Computed values

cubic LaAlO3 (Pm-3m) by PBE → m_e* 0.56 m₀
Fe2CoNiB2 (Fmm2), +2.25% biaxial strain in the (001) plane by WC → net magnetization 0.7 Bohr magnetons per atom
Ta2AgLiO6 (R3), (0001)-plane biaxial strain: -1.5%, cell clamped out of plane by PBE (remark: doubtful) → m_h* (harmonic average over directions) 1.859 m₀
zincblende Si0.5Ge0.5 by PBEsol (remark: without LO-TO splitting) → highest-frequency Γ mode without LO–TO splitting 406 cm^-1 [experiment: Si0.5Ge0.5 (diamond-type random alloy, Fd-3m): highest zone-centre phonon = 490 cm⁻¹ (film, 300 K, Raman scattering)]
Fe2Mn3SiC (Cmcm) by PBE → net magnetization 0.7 Bohr magnetons per atom
AlCuCo (I4mm), lattice fixed to that of CoAgAl by PBEsol → mean NN distance 2.517 Å, mean distance between the copper site and the 14 closest atoms 2.791 Å
ScYAl2O6 (P-3m1), at 2.5 GPa by PBE → m_h* (harmonic average over directions) 1.190 m₀
SnS2, 2D form by PBE → ionization energy 6.8 eV